DFT results

Formula	Space group	System	Functional	Result	experimental value
ordered Ge0.5Si0.5C	R3m	-	DFT (PBEsol)	calculated VBM–CBM gap 1.32 eV	-
titanium orthosilicate (TiSiO4)	Pmma	-	DFT (PBE)	ΔE_f -2.91 eV atom⁻¹	-
TiTaRu2	P4/mmm	at 4 GPa	DFT (PBEsol)	volumetric strain -1.524 %	-
ordered In0.5Al0.5N	P3m1	-	HSE06@PBE	calculated VBM–CBM gap 1.25 eV	In0.5Al0.5N (alloy, wurtzite, P63mc): optical gap 2.56 eV (film, sputtered on sapphire, degenerate n-type 10^20-10^21 cm-3, Burstein-Moss shifted)
PtSeTe	P3m1	P3m1 order with 75% unlike pairs	r2SCAN+D3(BJ)	electronic DOS in a window of about ±0.4 eV centered on the Fermi energy 0.306 states/eV per atom; ΔE relative to the P-3m1 ordered structure (50% unlike pairs) -6.856 meV/atom	-
Cu3ZnO4	Pm-3m	-	SevenNet-l3i5 (machine-learned potential)	lowest Γ-point phonon frequency excluding acoustic modes (imaginary reported as negative) 124.7 1/cm	-
SnBiSbTe4	-	atomically thin sheet, -3% biaxial strain in its plane	DFT (PBE)	m_e* 0.11 mₑ	-
VMo3N4	P-3m1	+2% biaxial strain in the (0001) plane	DFT (r2SCAN)	strain perpendicular to the (0001) plane -1.104 %	-
ordered In0.5Ga0.5N	R3m	+2.25% biaxial strain in the (0001) plane	PET-OMat-S (machine-learned potential)	atomic volume 14.4 Å^3/atom	-
Hg3Zn3SeTe5	P3m1	+1.5% biaxial strain in the (0001) plane	DFT (r2SCAN)	atomic volume 31.6 Å^3/atom	-
high tridymite (silicon(IV) oxide)	-	+2.4% biaxial strain in the (0001) plane	Vashishta (force field)	atomic volume 17.8 Å^3/atom	unstrained SiO2 (P63/mmc): volume 15.23 Å³/atom (diffraction)
WMoGe2Si2	Cm	-	DFT (PBEsol)	ΔE_f -0.31 eV atom⁻¹	-
In5P3As2	R3m	at 6 GPa	r2SCAN+rVV10	calculated smallest valence-to-conduction band gap at the same k-point 1.030 eV	In5P3As2 (alloy, F-43m): band gap 0.93 eV (film, 4 K, photoluminescence)
InGaAl4P6	C222	-1.5% uniaxial strain along [010]	DFT (PBEsol)	a-axis length 5.566 Å; b-axis lattice constant 16.29 Å; lattice parameter c 5.567 Å; density ρ 3.147 g/cc; avg. NN distance r_NN 2.375 Å; minimum first-shell distance around In 2.512 Å	-
Sn2SiGe3	P3m1	-1% biaxial strain in the (0001) plane	DFT (PBEsol)	atomic volume 25.7 Å^3/atom	-
WMo2Si6	C222	-4.5% biaxial strain in the (001) plane	PET-MAD-S 1.6 (machine-learned potential)	atomic volume 12.4 Å^3/atom	-